Computed values

wurtzite InN (space group P63mc), +1.6% biaxial strain in the (0001) plane
functional: DFT (PBEsol)
remark: doubtful: the gap is so narrow that the bands may be crossed or inverted
computed lowest direct bandgap: 0.056 eV
experiment: unstrained InN (P63mc): band gap = 0.7 eV (photoluminescence)

ScCu3Se3 (space group R-3), at a pressure of 10 GPa
functional: DFT (r2SCAN)
V/N: 16.6 Å^3/atom

Mg2CaHgO4 (space group R3m)
functional: DFT (r2SCAN)
remark: doubtful: it includes the strain energy of another functional's geometry
formation energy from the elements: -2.25 eV atom⁻¹

LiPtCrF6 (space group P-31c)
functional: PBE+U
maximum local spin moment: 2.860 Bohr magnetons

alpha-Al2O3 (space group R-3c), at 15 GPa
functional: DFT-LDA
remark: without LO-TO splitting
highest Γ-point phonon frequency: 819 cm⁻¹
experiment: Al2O3 (corundum, R-3c) at ambient pressure: highest zone-centre phonon = 751 cm⁻¹ (ceramic, Raman backscattering)

CuGaO2 (space group R3m), under uniaxial strain of +2.25% in the [11-20] direction, other dimensions fixed
functional: MACE-MPA-0 (machine-learned potential)
energy difference ΔE with respect to the unstrained lattice: 3.774 meV atom⁻¹
uniaxial stress σ (positive in tension): 4.230 GPa

HfZrN2 (space group C2)
functional: DFT (r2SCAN)
N(E) within ~0.4 eV of E_F: 0.294 states/eV per atom

BiIn2SbTe6, nanosheet
functional: DFT (PBEsol)
remark: doubtful
E_vac − E_CBM: 5.16 eV

AgCu3In2 (space group Amm2), -1.2% biaxial strain in the (001) plane
functional: DFT (PBEsol)
N(E) within ~0.2 eV of E_F: 0.245 states/eV per atom
mean in-plane stress (negative in compression): -1.177 GPa

Fe2PtNi (space group Pmmm), biaxially strained by +0.8% in the (010) plane
functional: DFT (PBEsol)
a: 2.630 angstrom
b-axis lattice constant: 3.587 angstrom
c: 5.189 angstrom
density: 12.40 g/cm³
mean nearest-neighbor separation: 2.488 angstrom
shortest Pt–X distance (X in the first shell): 2.595 angstrom

cubic RuSe2
functional: DFT (r2SCAN)
computed band gap E_g: 0.51 eV
experiment: band gap = 0.9 eV

VNbAs2Cl2 (space group P2/m), biaxially strained by +3% in the (010) plane
functional: DFT (r2SCAN)
remark: doubtful: the average over energy may be far from the value at the Fermi level itself, and can even change the other way
N(E) within ~0.4 eV of E_F: 0.333 states/eV per atom

SnGeSi2O8 (space group Immm), [100] axis strained uniaxially by +2%
functional: LAK
computed lowest direct bandgap: 3.279 eV

Mg2Hg2SSeTe2 (space group P4mm)
functional: DFT-LDA
N(E) within ~0.2 eV of E_F: 0.263 states/eV per atom

Mo2S3Se, sheet, +1.2% biaxial strain in its plane
functional: BLYP
computed lowest direct bandgap: 1.471 eV

hcp Sr (space group P63/mmc)
functional: DFT-LDA
V/N: 46.1 Å^3/atom
experiment: Sr (Fm-3m): volume = 56.32 Å³/atom (diffraction)

TlCl (space group Fm-3m), +2.25% shear strain between [110] and [001]
functional: HSE06@PBE
computed band gap E_g: 3.19 eV
experiment: unstrained TlCl (Pm-3m): band gap = 3.22 eV (indirect)

CV2 (space group P-3m1)
functional: DFT (PBEsol)
N(E) within ~0.2 eV of E_F: 0.530 states/eV per atom
avg. Fermi velocity v_F: 2.166 10⁵ m/s

MgCdTi4O8 (space group F-43m)
functional: MACE-MPA-0 (machine-learned potential)
compression modulus: 157 GPa

Cd2HgS3 (space group I-4m2), biaxially strained by -2% in the (001) plane
functional: Stillinger-Weber (force field)
V/N: 24.4 Å^3/atom

Te3MoO12 (space group Im-3m)
functional: PET-OMat-S (machine-learned potential)
V/N: 13.9 Å^3/atom

AuFeP (space group P-62m)
functional: PET-OMat-S (machine-learned potential)
lowest ω_opt(Γ) (< 0 if imaginary): -129.2 cm⁻¹

MnCl2, nanosheet
functional: DFT (r2SCAN)
E_vac − E_CBM: 3.93 eV

Fe2SSe (space group P21/m)
functional: DFT (PBE)
formation energy from the elements: -0.17 eV atom⁻¹

In2GeSiO7 (space group Cm), [010] axis strained uniaxially by +2%
functional: DFT (PBEsol)
a: 6.555 angstrom
b-axis lattice constant: 8.946 angstrom
c: 4.817 angstrom
density: 5.322 g/cm³
mean nearest-neighbor separation: 1.767 angstrom
shortest Si–X distance (X in the first shell): 1.611 angstrom

PbSi5C3Ge3 (space group P3m1)
functional: DFT (PBE)
N(E) within ~0.4 eV of E_F: 0.127 states/eV per atom

MgHgH3F (space group Amm2), at 8 GPa
functional: DFT (PBE)
V/N: 10.7 Å^3/atom

FeNi2 (space group Cmmm)
functional: revTPSS
magnetic moment: 1.38 μB/atom
experiment: FeNi2 (alloy, Fm-3m): saturation moment per atom = 1.444 μB (2 K, SQUID)

Mg3CdO4 (space group Pm-3m), +2% biaxial strain parallel to (001), zero out-of-plane strain
functional: BLYP
electron effective mass m*: 0.22 m_e

PbGe15 (space group P3m1)
functional: PET-OMat-S (machine-learned potential)
V/N: 25.1 Å^3/atom

LuYAl2O6 (space group Fm-3m)
functional: MACE-MPA-0 (machine-learned potential)
lowest ω_opt(Γ) (< 0 if imaginary): -300.6 cm⁻¹

HfZrS4, nanosheet, constrained to the HfTiS4 lattice
functional: optB86b-vdW
hole eff. mass (directional harmonic avg.): 0.242 m_e